Calculated properties

## Mn4NbP2 in P42/mnm, no. 136
DFT-PBEsol results
volume: 11.5 Å³/atom

## Al4InRh5 in P4/mmm, no. 123
DFT-r2SCAN results
volume: 13.9 Å³/atom

## ReSe4Zr in C2/m, no. 12
r2SCAN+rVV10 results
volume: 22.7 Å³/atom

## HfTe4W in Cm, no. 8
rVV10 results
volume: 28.1 Å³/atom

## Sn2Ge2Si3C in Pm
DFT-r2SCAN results
volume: 21.6 Å³/atom

## CoCrTa2 in P4/mmm, no. 123
PET-OMat-S (machine-learned potential) results
volume: 14.5 Å³/atom

## O4SSe3Te4 in Cm, no. 8
HSE06+D3 results
volume: 21.0 Å³/atom

## Pd4Ni in I4/mmm
MEAM (force field) results
volume: 14.1 Å³/atom

## CdPb4S5 in I4, no. 79
DFT-r2SCAN results
volume: 25.5 Å³/atom

## Ir8Rh in I4/mmm, no. 139
DFT-PBEsol results
volume: 14.0 Å³/atom

## CrV3W in C2/m, no. 12
DFT-PBEsol results
volume: 13.1 Å³/atom

## TiAs in Cmcm
PET-MAD-S 1.6 (machine-learned potential) results
volume: 17.3 Å³/atom

## PtSrZn in P63/mmc, no. 194
AM05 results
volume: 22.9 Å³/atom

## Co3Ni3Pd2 in Pmmm, no. 47
DFT-r2SCAN results
volume: 11.9 Å³/atom

## S3Sc4Se3 in C2/m, no. 12
MACE-MPA-0+D3(BJ) (machine-learned potential) results
volume: 21.7 Å³/atom

## AsBiCeLi3 in C2/m, no. 12
DFT-PBEsol results
volume: 20.3 Å³/atom

## Co4GaInY4 in C2, no. 5
r2SCAN+rVV10 results
volume: 19.0 Å³/atom

## EuIn4 in C2/m
MACE-MPA-0 (machine-learned potential) results
volume: 28.0 Å³/atom
expt.: volume = 27.29 Å³/atom (diffraction)

## Ca2CrN3 in P-1, no. 2
DFT-PBEsol results
volume: 13.3 Å³/atom
expt.: volume = 13.78 Å³/atom (173 K, diffraction)

## Mn2MoSi in C2/m, no. 12
HSEsol results
volume: 11.5 Å³/atom

## AlIn3N3P in Cm, no. 8
PET-OMat-S (machine-learned potential) results
volume: 16.7 Å³/atom

## Pb3SeSn2Te4 in I4/mmm, no. 139
DFT-PBEsol results
volume: 31.5 Å³/atom

## SrS3 (strontium trisulfide) in Aea2, no. 41
DFT-r2SCAN results
volume: 25.2 Å³/atom

## Au4FeMnZn2 in P4/mmm, no. 123
DFT-PBEsol results
volume: 15.1 Å³/atom